Calculated properties

hybrid DFT (HSE06) predicts that KNaTiO₃ (Cmcm, no. 63) has an average volume per atom of 14.5 Å³/atom.

DFT (r2SCAN) predicts that LuNbC2 (R-3m) has an average volume per atom of 12.5 Å³/atom.

DFT (r2SCAN) predicts that Co₅Al (P-62m, no. 189) has an average volume per atom of 11.1 Å³/atom.

DFT (r2SCAN) gives Hf3O3N2 (Cmcm) an average volume per atom of 13.9 Å³/atom.

DFT (r2SCAN) predicts that BaGeN₂ (Cmce, no. 64) has an average volume per atom of 16.6 Å³/atom.

DFT (r2SCAN) predicts that Cd₂Ge₂As₃P (C2, no. 5) has an average volume per atom of 24.5 Å³/atom.

In the lab, Bi2Ga4O9 (Pbam) shows a volume of 11.97 Å³/atom (293 K, diffraction). hybrid DFT (HSE06) predicts that Bi₂Ga₄O₉ (Pbam, no. 55) has an average volume per atom of 13.1 Å³/atom.

When HgMoO4 (C2/c) is measured, the volume is 13.58 Å³/atom (diffraction). hybrid DFT (HSE06) predicts that HgMoO₄ (C2/c, no. 15) has an average volume per atom of 14.2 Å³/atom.